Computed values

With rev-vdW-DF2, we obtain for AlB2-type zirconium boride a density of states within about 0.2 eV of the Fermi level of 0.097 states/eV per atom.

Calculations on YPtBi (yttrium platinum bismuth) (F-43m) with DFT-PBEsol yield a longitudinal speed of sound in a polycrystal of 3.787 km/s, a transverse speed of sound in a polycrystal of 2.022 km/s and an elastic Debye temperature of 231.6 K. As measured, YPtBi (F-43m) has a Debye temperature of 222 K (single crystal, calorimetric, relaxation calorimetry).

With DFT-PBEsol, we obtain for InN (indium mononitride) (external pressure of 4.5 GPa) a shear modulus (Hill average) of 52.17 GPa, a Young's modulus (Hill average) of 140.8 GPa, an elastic constant C11 of 233.3 GPa, an elastic constant C12 of 130.1 GPa, an elastic constant C13 of 110.5 GPa and an elastic constant C33 of 239.4 GPa. Experimentally, InN (P63mc) has a C11 of 225 GPa (film, grazing-incidence inelastic x-ray scattering), a C13 of 108 GPa (film, grazing-incidence inelastic x-ray scattering) and a C33 of 265 GPa (film, grazing-incidence inelastic x-ray scattering). Experimentally, InN (P63mc) at ambient pressure has a C12 of 104 GPa (298 K).

Calculations on AlB2N2P (I-4m2) with DFT-PBE (remark: doubtful: it includes the strain energy of another functional's geometry) yield a formation energy of -0.55 eV/atom.

With DFT-PBEsol, we obtain for TiRuCN (P3m1) a volume of 11.2 Å³/atom.

With DFT-r2SCAN, we obtain for TaNbC (P3m1) a resistivity times mean free path, ρλ (in the basal plane) of 25.98 10⁻¹⁶ Ω m² and a resistivity times mean free path, ρλ (along c) of 21.73 10⁻¹⁶ Ω m².

Calculations on C40 chromium disilicide with PET-OMAD-S (machine-learned potential) yield a bulk modulus of 201 GPa. Measurements on it find a bulk modulus of 172 GPa (single crystal).

With DFT (LDA), we obtain for ScGa2YN4 (Cmmm) a density of states within about 0.2 eV of the Fermi level of 0.108 states/eV per atom.

Calculations on ordered Ta0.5Nb0.5P (P-6m2) with DFT-PBE yield a volume of 16.0 Å³/atom.

Calculations on CsCl-type RuGa ((110) biaxial strain, ε = +1%) with PET-MAD-S 1.6 (machine-learned potential) yield an energy relative to the unstrained cell of 2.479 meV/atom and a mean in-plane stress, positive in tension of 2.854 GPa.

Calculations on cubic sodium tetraselenoantimonate (I-43m) ((001) biaxial strain, ε = +1%) with DFT-PBEsol (remark: without LO-TO splitting) yield a highest zone-center phonon of 247 cm-1.

Calculations on L12 AlCu3 (Pm-3m) with PET-OMAD-S (machine-learned potential) yield a bulk modulus of 137 GPa.